Computed values

formula; space group; case; observed; functional; result
Zn(HSO4)2; P21/c; -; -; r2SCAN; "density of states effective mass for electrons 0.56 m₀; N_C (300 K) 1e+19 cm^-3; CB1–CB2 separation 1.94 eV; m_h* 3.2 m₀; effective hole mass for density of states calculations 3.1 m₀; effective density of states for holes at T = 300 K 1.4e+20 cm^-3"
orthorhombic La4NiIr3; Pmm2, #25; 193Ir Mössbauer spectroscopy; -; r2SCAN; mean isomer shift δ with respect to metallic iridium 2.37 mm/s
monoclinic RbIF4; C2/c, #15; -; -; r2SCAN; "E above hull 26 meV atom⁻¹; cohesive energy 2.94 eV/atom; ρ 4.01 g/cm3; formation enthalpy with spin-orbit coupling -2.017 eV/atom"
cubic ZrCoNiAl; F-43m, #216; -; -; HSE06; calculated band gap in one spin channel 1.56 eV
orthorhombic lithium uranate (Li2UO4); Pnma, #62; -; formation enthalpy -1970 kJ/mol (298.15 K, solution calorimetry); r2SCAN; ΔE_f -2.92 eV/atom
CeTc4P2; Cmmm; -; -; r2SCAN; "Tc–P nearest-neighbor distance 2.41 Å; Ce–P nearest-neighbor distance 3.11 Å"
monoclinic CaPtSn4; P2_1/m, #11; -; -; r2SCAN; ρ × λ (worst axis) 27.1 ×10⁻¹⁶ Ω m²
monoclinic NaSn(CO3)(PO4); P2_1/m, #11; -; -; r2SCAN; "electric field gradient V_zz at Na 1.42 ×10²¹ V/m²; electric field gradient asymmetry η at the sodium nucleus 0.87; absolute value of the nuclear quadrupole coupling constant of sodium 3.56 MHz; highest zero-field quadrupole resonance frequency of the Na nuclei 2.00 MHz; electric field gradient V_zz at Sn -7.21 ×10²¹ V/m²; electric field gradient asymmetry η at the tin nucleus 0.30"